Simulation summary

formula  space group  system  method  remark  result  expt.
2H-ScCuO2  P63/mmc  at 3 GPa  PBE+SOC  doubtful  orientationally averaged effective hole mass (harmonic average) 2.008 m0  -
YLuTa2O8  C2  +2.4% biaxial strain in the (001) plane, other dimensions held  PBE  -  orientationally averaged effective hole mass (harmonic average) 1.827 m0; ΔE vs. the undeformed cell 12.41 meV atom⁻¹; mean biaxial stress (tension positive) 6.548 GPa  -
cubic KBaZrNbO$_6$  F$\bar{4}$3m, cubic  biaxially strained by +1.6% in the (001) plane  SCAN  -  orientationally averaged effective hole mass (harmonic average) 1.430 m0  -
orthorhombic lithium orthotitanate (Li$_4$TiO$_4$)  Cmcm, orthorhombic  applied [001]–[010] shear of +6.75%  LDA  doubtful  orientationally averaged effective hole mass (harmonic average) 2.401 m0  -
cubic zirconium(IV) oxide  -  at 6 GPa  PBEsol  -  orientationally averaged effective hole mass (harmonic average) 0.699 m0  -
trigonal LaSc$_3$O$_6$  P3m1, trigonal  in the LaY$_3$O$_6$ lattice  r²SCAN  -  orientationally averaged effective hole mass (harmonic average) 4.303 m0  -
In4TeSeS2  -  atomically thin sheet, +2% uniaxial strain in its plane, at right angles to a shortest lattice vector, other dimensions held  PBE  -  orientationally averaged effective hole mass (harmonic average) 0.297 m0; ΔE vs. the undeformed cell 1.608 meV atom⁻¹; uniaxial stress as force per unit width (positive for tension) 0.950 N/m  -
monoclinic Ga$_3$PAsSb  Cm, monoclinic  -  LDA  doubtful: the gap is so narrow that the bands may be inverted  orientationally averaged effective hole mass (harmonic average) 0.061 m0  -
beta-chromium orthophosphate  -  biaxially strained by +1.5% in the (001) plane  r²SCAN  not the ground state  orientationally averaged effective hole mass (harmonic average) 2.164 m0; largest on-site spin moment 2.864 μ_B; ΔE vs. the undeformed cell 4.216 meV atom⁻¹; mean biaxial stress (tension positive) 4.714 GPa  unstrained CrPO4 (β, CrVO4 type, Cmcm): ordered moment = 2.5 μB (for Cr, neutron diffraction)
tetragonal CsSnClIBr  P4/mmm, tetragonal  -1.2% [100] uniaxial strain  PBE  -  orientationally averaged effective hole mass (harmonic average) 0.052 m0; uniaxial stress (+ tensile, − compressive) -0.495 GPa  -
orthorhombic In$_2$Ga$_2$AlN$_5$  Imm2, orthorhombic  +2% biaxial (001) strain at constant perpendicular cell length  PBEsol  -  orientationally averaged effective hole mass (harmonic average) 0.233 m0; ΔE vs. the undeformed cell 10.73 meV atom⁻¹; mean biaxial stress (tension positive) 6.692 GPa  -
trigonal lithium hexafluorohafnate (Li$_2$HfF$_6$)  P$\bar{3}$1m, trigonal  -  WC  doubtful  orientationally averaged effective hole mass (harmonic average) 2.119 m0  -
monoclinic AgSbCl$_4$  C2/m, monoclinic  +3% biaxial (100) strain at constant perpendicular cell length  PBE+D3(BJ)  doubtful  orientationally averaged effective hole mass (harmonic average) 2.323 m0  -
monoclinic Ge$_3$SiO$_8$  C2/m, monoclinic  -  r²SCAN  -  orientationally averaged effective hole mass (harmonic average) 1.302 m0  -
rhombohedral GeSb$_2$S$_4$  R3m, rhombohedral  -  LAK  -  orientationally averaged effective hole mass (harmonic average) 0.613 m0  -
Y2GaAlAs4  Cm  -  PBEsol  -  orientationally averaged effective hole mass (harmonic average) 1.286 m0  -
Cs2NaInF6  Fm-3m  -  r²SCAN  doubtful  orientationally averaged effective hole mass (harmonic average) 6.019 m0  -
orthorhombic lead(II) titanate (PbTiO$_3$)  Amm2, orthorhombic  -  GLLB-SC  -  orientationally averaged effective hole mass (harmonic average) 0.562 m0  -
monoclinic TaVO$_5$  P2$_1$/m, monoclinic  biaxially strained by +1.2% in the (001) plane  PBEsol  -  orientationally averaged effective hole mass (harmonic average) 2.356 m0; ΔE vs. the undeformed cell 2.279 meV atom⁻¹; mean biaxial stress (tension positive) 2.488 GPa  -
rhombohedral BiSbSeTe$_2$  R3m, rhombohedral  -  r²SCAN+D3(BJ)  -  orientationally averaged effective hole mass (harmonic average) 0.142 m0  -
trigonal YAlN$_2$  P3m1, trigonal  -  PBE  -  orientationally averaged effective hole mass (harmonic average) 2.150 m0  -
B-Nb2O5  C2/c  +1.6% uniaxial strain along [010]  r²SCAN  -  orientationally averaged effective hole mass (harmonic average) 2.669 m0  -
tetragonal magnesium chromite (MgCr$_2$O$_4$)  I4$_1$/amd, tetragonal  biaxially strained by +2% in the (001) plane  PBEsol  -  orientationally averaged effective hole mass (harmonic average) 2.124 m0; largest on-site spin moment 2.695 μ_B; ΔE vs. the undeformed cell 4.453 meV atom⁻¹; mean biaxial stress (tension positive) 3.505 GPa  unstrained MgCr2O4 (I41/amd): ordered moment = 1.94 μB (for Cr, neutron diffraction)
ZnGeCl$_6$  -  two-dimensional (2D) nanosheet  r²SCAN  doubtful  orientationally averaged effective hole mass (harmonic average) 1.983 m0  -
monoclinic TiGeN$_2$O  Cm, monoclinic  -  r²SCAN  -  orientationally averaged effective hole mass (harmonic average) 1.377 m0  -
rhombohedral GaAlO$_3$  R3c, rhombohedral  -1.5% [0001] uniaxial strain  PBEsol  -  orientationally averaged effective hole mass (harmonic average) 1.657 m0; ΔE vs. the undeformed cell 2.288 meV atom⁻¹; uniaxial stress (+ tensile, − compressive) -5.086 GPa  -
rhombohedral Li$_2$BiNbO$_6$  R3, rhombohedral  [0001] axis strained by +1.5%, remaining dimensions unchanged  GLLB-SC  doubtful  orientationally averaged effective hole mass (harmonic average) 2.937 m0  -
monoclinic InAlO$_3$  Cm, monoclinic  -  r²SCAN  doubtful  orientationally averaged effective hole mass (harmonic average) 2.729 m0  -
monoclinic magnesium titanium trioxide (MgTiO$_3$)  C2/m, monoclinic  biaxially strained by +3% in the (001) plane  rSCAN  -  orientationally averaged effective hole mass (harmonic average) 2.953 m0  -
trigonal InAl$_2$Sb$_3$  P3m1, trigonal  at 1.5 GPa  PBEsol  -  orientationally averaged effective hole mass (harmonic average) 0.132 m0  -
monoclinic Sc$_2$In$_2$GaN$_5$  Cm, monoclinic  -  PBE  -  orientationally averaged effective hole mass (harmonic average) 0.481 m0  -
orthorhombic Ba$_3$ZrTi$_2$O$_9$  Pmm2, orthorhombic  +3.6% biaxial (001) strain at constant perpendicular cell length  r²SCAN  doubtful  orientationally averaged effective hole mass (harmonic average) 1.391 m0  -